{"formula": "trigonal Al2GaP3", "sg": "P3m1", "xc": "r²SCAN", "volume [Å³/atom]": 20.4}
{"formula": "orthorhombic AlGaBN3", "sg": "Cmcm", "xc": "LDA", "remark": "doubtful: it includes the strain energy of another functional's geometry", "formation energy [eV/atom]": -0.80}
{"formula": "monoclinic ordered Hg0.25Zn0.75Se", "sg": "Cm", "case": "lattice fixed to that of HgZn3S4", "xc": "LDA", "remark": "doubtful: the cells may differ in a second way, such as a distortion that only some of them made, so their differences needn't come from the stated change", "electron effective mass [m_e]": 0.09}
{"formula": "cubic Ga4PN3", "sg": "P-43m", "case": "at 5 GPa", "xc": "SevenNet-l3i5+D3(BJ) (machine-learned potential)", "remark": "without LO-TO splitting", "highest zone-center phonon [cm-1]": 571}
{"formula": "orthorhombic Ga2Ru", "sg": "Fddd", "xc": "r²SCAN", "volume [Å³/atom]": 14.0}
{"formula": "Li2TaNbO6", "sg": "R3", "case": "at 4.5 GPa", "xc": "PBEsol", "change in volume [%]": -3.317}
{"formula": "CuI", "sg": "P3m1", "xc": "PBE+D3(BJ)", "volume [Å³/atom]": 25.8, "experimental value": "CuI (F-43m): volume = 27.74 Å³/atom (diffraction)"}
{"formula": "orthorhombic AlGaPbTe4", "sg": "I222", "xc": "LDA", "remark": "doubtful", "hole mass (harmonic mean over directions) [m_e]": 0.433}
{"formula": "rhombohedral FeCl2", "sg": "R-3m", "xc": "rev-vdW-DF2", "lowest optical phonon at the zone centre (negative if imaginary) [cm⁻¹]": 148.0}
{"formula": "trigonal CuNa2ClBr2", "sg": "P3m1", "xc": "PBE", "volume [Å³/atom]": 23.4}
{"formula": "Bi2O2Se", "sg": "I4/mmm", "case": "-2.4% uniaxial strain along [001]", "xc": "PBEsol", "lowest optical phonon at the zone centre (negative if imaginary) [cm⁻¹]": 56.76}
{"formula": "orthorhombic Cu3AgO2", "sg": "Cmce", "case": "biaxially strained by +2% in the (001) plane", "xc": "PET-OMAD-S (machine-learned potential)", "volume [Å³/atom]": 13.8}
{"formula": "Pb4SSe3", "sg": "P-6m2", "xc": "PBEsol", "theoretical smallest direct gap [eV]": 1.032}
{"formula": "cubic GaCu3", "sg": "Pm-3m", "case": "lattice fixed to that of Ni3Ga", "xc": "PBEsol", "theoretical band gap [eV]": 0.00}
{"formula": "tetragonal Si4C3Ge", "sg": "P-4m2", "xc": "r²SCAN", "density of states within about 0.2 eV of the Fermi level [states/eV per atom]": 0.170}
{"formula": "tetragonal SnZrSrBaO6", "sg": "P42/m", "xc": "PBEsol", "lowest optical phonon at the zone centre (negative if imaginary) [cm⁻¹]": -54.11}
{"formula": "SiGe3O8", "sg": "Immm", "case": "at 4.5 GPa", "xc": "PBEsol", "theoretical band gap [eV]": 2.48}
{"formula": "Zn2SeTe", "sg": "P3m1", "xc": "Stillinger-Weber (force field)", "lowest optical phonon at the zone centre (negative if imaginary) [cm⁻¹]": 76.20}
{"formula": "orthorhombic NbAgK2S4", "sg": "Fddd", "xc": "PBE", "formation energy [eV/atom]": -1.02}
{"formula": "HgZnS2", "sg": "Cm", "xc": "PBE", "electron effective mass [m_e]": 0.07}
{"formula": "HfTi4Se10", "sg": "P-3m1", "xc": "optB88-vdW", "volume [Å³/atom]": 23.1}
{"formula": "CuPt-ordered In0.5Al0.5P", "sg": "R3m", "case": "biaxially strained by -4.5% in the (0001) plane", "xc": "TPSS", "theoretical band gap [eV]": 0.79, "experimental value": "In0.5Al0.5P (zincblende random alloy, F-43m): smallest direct gap = 2.6 eV (film, low-temperature optical absorption)"}
{"formula": "trigonal Cd2CaP2", "sg": "P-3m1", "xc": "r²SCAN", "theoretical band gap [eV]": 1.34, "experimental value": "band gap = 1.58 eV (powder, photoluminescence)"}
{"formula": "orthorhombic SnSi5Ge6", "sg": "Pmm2", "case": "+1.5% strain applied along the [010] axis", "xc": "LDA", "energy relative to the unstrained cell [meV/atom]": 2.134, "uniaxial stress, positive in tension [GPa]": 2.084}
{"formula": "LaOBiS2", "case": "2D slab", "xc": "PBE", "ionization potential [eV]": 5.26}
{"formula": "GeSi3", "sg": "R3m", "case": "-1.5% biaxial strain in the (0001) plane", "xc": "r²SCAN", "theoretical band gap [eV]": 0.58}
{"formula": "K2PbAs2", "sg": "Ibam", "xc": "HSE06@PBE", "theoretical band gap [eV]": 1.00}
{"formula": "3R-MoS2", "sg": "R3m", "case": "biaxially strained by -1.5% in the (0001) plane", "xc": "GW (G₀W₀@PBE)", "theoretical smallest direct gap [eV]": 2.510}
{"formula": "Cd3Zn2S3Se2", "sg": "R3m", "case": "-4.5% uniaxial strain along [1-100]", "xc": "PBEsol", "hole mass (harmonic mean over directions) [m_e]": 0.242, "energy relative to the unstrained cell [meV/atom]": 9.063, "uniaxial stress, positive in tension [GPa]": -2.466}
{"formula": "rhombohedral ordered Hf0.75Zr0.25N", "sg": "R-3m", "xc": "SevenNet-l3i5 (machine-learned potential)", "volume [Å³/atom]": 11.8}
{"formula": "columbite-type Nb2MgO6", "xc": "PBEsol", "lattice constant a [Å]": 14.20, "lattice constant b [Å]": 5.700, "lattice constant c [Å]": 5.014, "density [g/cm³]": 5.011, "mean distance to the nearest neighbour [Å]": 1.891, "experimental value": "a = 14.188, b = 5.7, c = 5.033 Å (diffraction, on the paper's own axes), density = 5.04 g/cm³ (columbite)"}
{"formula": "Zn2GeSiN4", "sg": "Pc", "case": "-0.5% biaxial strain in the (100) plane", "xc": "PBE", "volume [Å³/atom]": 11.0}